{"formula": "CdGeO4Zn", "sg": "Imma, #74", "xc": "PBEsol", "remark": "without LO-TO splitting", "highest zone-center phonon frequency [cm⁻¹]": 626}
{"formula": "AlBr4Hg2In", "sg": "Cm, #8", "xc": "PBEsol", "bulk modulus [GPa]": 10}
{"formula": "In4SSe2Te", "sg": "Pm, #6", "xc": "rVV10", "formation energy [eV per atom]": -0.46}
{"formula": "Nb2Mo2CN2", "sg": "Imm2", "xc": "SevenNet-0 (machine-learned potential)", "remark": "without LO-TO splitting", "highest zone-center phonon frequency [cm⁻¹]": 559}
{"formula": "CdMg6S8Zn", "sg": "P4/mmm, #123", "xc": "PBEsol", "volume [Å³ per atom]": 17.6}
{"formula": "chalcopyrite AgAlTe2", "case": "ε_biax = +0.8% in the (110) plane", "xc": "PBEsol", "volume [Å³ per atom]": 30.1, "experiment": "unstrained AgAlTe2 (I-42d): volume 29.31 Å³/atom (diffraction)"}
{"formula": "HgI3PZn2", "sg": "Pm, #6", "xc": "PBEsol", "remark": "without LO-TO splitting", "highest zone-center phonon frequency [cm⁻¹]": 377}
{"formula": "AsHgSbSn", "sg": "I212121, #24", "case": "using the CdSnAsSb cell parameters", "xc": "vdW-DF-cx", "density of states within about 0.2 eV of the Fermi level [states/eV per atom]": 0.062}